DFT results

compound; space group; case; experiment; functional; remark; ω_max(Γ) [1/cm]
SnPb₂SeTe₂; P-3m1; -; -; PET-OMat-S (machine-learned potential); without LO-TO splitting; 134
ZrSiC₂; P3m1; -; -; PET-OMat-S (machine-learned potential); without LO-TO splitting; 831
KGaSiO₄; P6₃; -; -; DFT-PBEsol; without LO-TO splitting; 1079
anatase-type ZrO2; I41/amd; on the lattice of SnO2; unstrained ZrO2 (monoclinic, P21/c): highest zone-centre phonon 753 cm⁻¹ (powder, Raman spectroscopy); DFT (LDA); without LO-TO splitting; 670
ordered PbS₀.₅Se₀.₅; R-3m; at 0.5 GPa; -; PET-OMat-S (machine-learned potential); without LO-TO splitting; 185
HfSi₄C₅; P3m1; -; -; PET-OMat-S (machine-learned potential); without LO-TO splitting; 885
Sr₂PdO₃ (strontium palladium oxide); Immm; +1% uniaxial strain along [001]; -; DFT-PBEsol; without LO-TO splitting; 653
zinc-blende aluminium antimonide; -; -; highest zone-centre phonon 319 cm⁻¹ (infrared reststrahlen reflectivity); PBE+D3; without LO-TO splitting; 310
HfWS₄ (hafnium tungsten sulfide); Pc; -; -; PET-MAD-S 1.6 (machine-learned potential); without LO-TO splitting; 443
YScN₂ (yttrium scandium nitride); P4/mmm; +3.6% shear strain between [001] and [110]; -; MACE-MPA-0 (machine-learned potential); without LO-TO splitting; 517
AlTiO3; P3m1; -; -; PBE+D3(BJ); without LO-TO splitting; 766
Bi₂ScAlO₆ (bismuth scandium aluminum oxide); R3; -; -; SevenNet-l3i5 (machine-learned potential); without LO-TO splitting; 671
alpha-platinic oxide; P-3m1; +3.6% biaxial strain in the (0001) plane, other dimensions held; unstrained PtO2 (α, P-3m1): highest zone-centre phonon 560 cm⁻¹ (Eg, highest of Raman-active modes only, Raman scattering); PET-MAD-S 1.6+D3(BJ) (machine-learned potential); without LO-TO splitting; 535
trichromium silicide; Pm-3n; -; -; DFT-PBEsol; without LO-TO splitting; 426
CuHfTiP3; Pmm2; -; -; PET-OMat-S (machine-learned potential); without LO-TO splitting; 323
CuO; P42/mmc; -1% uniaxial strain along [110]; unstrained CuO (monoclinic (tenorite), C2/c): highest zone-centre phonon 625 cm⁻¹ (powder, 300 K, Raman spectroscopy); AM05; without LO-TO splitting; 547
CsPt₂Te₃ (cesium platinum telluride); R-3m; -; -; PET-OMat-S+D3(BJ) (machine-learned potential); without LO-TO splitting; 186
BaAlGe; P-6m2; +2.25% biaxial strain in the (0001) plane; -; PET-OMAD-S (machine-learned potential); without LO-TO splitting; 304
CaF2-type platinum dialuminide; -; on the lattice of PtGa2; -; PET-OMAD-S (machine-learned potential); without LO-TO splitting; 289
Ag₅CuSn₂ intermetallic; Pmm2; -; -; DFT-PBE; without LO-TO splitting; 153
GeSi3; P3m1; -0.8% uniaxial strain along [0001]; Si0.75Ge0.25 (diamond-type random alloy, Fd-3m): highest zone-centre phonon 502 cm⁻¹ (film, 300 K, Raman scattering); GFN1-xTB (tight binding); without LO-TO splitting; 446
Mg3Cu2O5; I4/mmm; -; -; SevenNet-l3i5 (machine-learned potential); without LO-TO splitting; 543
Na₆Cl₅Br; Cmmm; -1.5% biaxial strain in the (010) plane, other dimensions held; -; DFT-PBE; without LO-TO splitting; 214
Ti₃Hf₂Zr₃Si₈ (titanium hafnium zirconium silicide); Pmm2; -; -; PET-OMat-S (machine-learned potential); without LO-TO splitting; 373